DFT results

HfSiC$_2$ (P3m1), uniaxially strained by +2% along [1$\bar{1}$00] / rSCAN / calculated direct gap E$_g$,dir: 1.854 eV
cadmium diarsenide (I4$_1$22), at p = 1 GPa / PBE / calculated direct gap E$_g$,dir: 0.833 eV
rock-salt calcium sulfide / PBE0@PBE / calculated direct gap E$_g$,dir: 5.117 eV [measured: smallest direct gap 5.34 eV (NaCl type, single crystal, 2 K, direct gap at X point)]
sodium indate (R$\bar{3}$m), uniaxially strained by -2.25% along [0001] / HSE06@PBE / calculated direct gap E$_g$,dir: 3.684 eV [measured: unstrained NaInO2 (R-3m): band gap 3.9 eV (powder)]
cubic diamond (carbon), [001] axis strained by +1.6%, remaining dimensions unchanged / PBEsol / calculated direct gap E$_g$,dir: 5.393 eV [measured: unstrained C (diamond, Fd-3m): smallest direct gap 7.02 eV (single crystal, 295 K, type IIb, optical)]
3C-silicon carbide, at p = 5 GPa / HSE06@PBE / calculated direct gap E$_g$,dir: 5.799 eV [measured: SiC (cubic, F-43m) at ambient pressure: smallest direct gap 6.0 eV (300 K)]
CaCl2 (Fm-3m) / HSE06@PBE / calculated direct gap E$_g$,dir: 6.435 eV [measured: CaCl2 (Pnnm): band gap 10.5 eV (single crystal, XPS and quantum yield)]
NaCl-type strontium oxide, biaxial ε$_∥$ = -3%, (001) plane / HSE06@PBE / calculated direct gap E$_g$,dir: 4.892 eV [measured: unstrained SrO (NaCl structure, Fm-3m): smallest direct gap 5.79 eV (2 K, at X)]
ordered Sc$_{0.5}$In$_{0.5}$N (P3m1) / HSE06 / calculated direct gap E$_g$,dir: 2.211 eV
gallium nitride, biaxial ε$_∥$ = -0.8%, (11$\bar{2}$0) plane / PBEsol / calculated direct gap E$_g$,dir: 1.950 eV [measured: unstrained GaN (hexagonal, P63mc): band gap 3.45 eV]
rock-salt PbTe (Fm-3m), at 2 GPa / HSE06 / calculated direct gap E$_g$,dir: 0.985 eV [measured: PbTe (rocksalt, Fm-3m) at ambient pressure: smallest direct gap 0.32 eV (300 K, direct)]
PbFCl-type CaFCl / GW (G₀W₀@PBE) / calculated direct gap E$_g$,dir: 9.037 eV
ordered Cd$_{0.25}$Zn$_{0.75}$O (Cm) / HSE06@PBE / calculated direct gap E$_g$,dir: 1.944 eV [measured: Cd0.25Zn0.75O (alloy, P63mc): band gap 2.46 eV (film, near-band-edge luminescence)]
NaTaN$_2$ (R$\bar{3}$m), (11$\bar{2}$0) in-plane biaxial strain of -2.4%, no out-of-plane cell relaxation / PBEsol / calculated direct gap E$_g$,dir: 1.781 eV
2H delafossite silver aluminate, at p = 4 GPa / PBEsol / calculated direct gap E$_g$,dir: 2.725 eV
cubic lithium bismuthide (Fm$\bar{3}$m) / HSE06@PBE / calculated direct gap E$_g$,dir: 1.657 eV
Ba2LaTaO6 (R-3) / PBE / calculated direct gap E$_g$,dir: 3.916 eV
AlBP2 (P-4m2), -0.75% biaxial strain in the (110) plane / TASK / calculated direct gap E$_g$,dir: 1.201 eV
NaCl-type barium selenide, biaxial ε$_∥$ = -2%, (001) plane / HSE06@PBE / calculated direct gap E$_g$,dir: 2.834 eV [measured: unstrained BaSe (NaCl type, Fm-3m): smallest direct gap 3.66 eV (single crystal, 2 K, direct gap at X point)]
cubic Na3SbSe4 (I-43m), +0.5% biaxial strain in the (001) plane / HSE06@PBE / calculated direct gap E$_g$,dir: 1.996 eV
ordered Sn$_{0.5}$Ge$_{0.5}$S$_{0.5}$Se$_{0.5}$ (R3m), (0001) in-plane biaxial strain of +3%, no out-of-plane cell relaxation / revPBE / calculated direct gap E$_g$,dir: 0.259 eV
tetragonal platinum(II) sulfide, uniaxially strained by +3% along [001] / LDA (remark: doubtful: the gap is so narrow that the bands may be crossed or inverted) / calculated direct gap E$_g$,dir: 0.105 eV [measured: PtS (tetragonal, B17, P42/mmc): band gap 0.64 eV (polycrystal, thermal gap, p-type)]
zinc-blende CdS (F-43m) / PBE+U / calculated direct gap E$_g$,dir: 1.139 eV [measured: band gap 2.41 eV (cubic)]
cubic Ca$_3$PCl$_3$, (001) in-plane biaxial strain of +3%, no out-of-plane cell relaxation / r²SCAN+rVV10 / calculated direct gap E$_g$,dir: 2.159 eV
InAlSb2 (P-4m2) / HSE06 / calculated direct gap E$_g$,dir: 1.306 eV
CuAu-ordered In$_{0.5}$Ga$_{0.5}$P (P$\bar{4}$m2) / PBE / calculated direct gap E$_g$,dir: 0.750 eV [measured: In0.5Ga0.5P (alloy, F-43m): band gap 1.9 eV (298 K, direct, random alloy (disordered Ga/In))]
CaMg$_2$Sb$_2$ (P$\bar{3}$m1), biaxial ε$_∥$ = -1.5%, (0001) plane / LDA / calculated direct gap E$_g$,dir: 1.669 eV
cubic boron arsenide (F$\bar{4}$3m), biaxial ε$_∥$ = +0.8%, (111) plane / optB88-vdW / calculated direct gap E$_g$,dir: 3.248 eV [measured: unstrained BAs (zinc blende, F-43m): smallest direct gap 4.12 eV (300 K, spectroscopic ellipsometry)]
indium phosphide, biaxial ε$_∥$ = -1.5%, (001) plane / WC / calculated direct gap E$_g$,dir: 0.539 eV [measured: unstrained InP (F-43m): band gap 1.35 eV (300 K)]
NaNCO (R3m), at p = 4 GPa / GW (G₀W₀@PBE) / calculated direct gap E$_g$,dir: 8.019 eV
half-Heusler LiMgP (F-43m) / HSE06 / calculated direct gap E$_g$,dir: 3.357 eV
TiSi2C3 (I-4m2), -0.5% biaxial strain in the (001) plane / HSE06 / calculated direct gap E$_g$,dir: 1.696 eV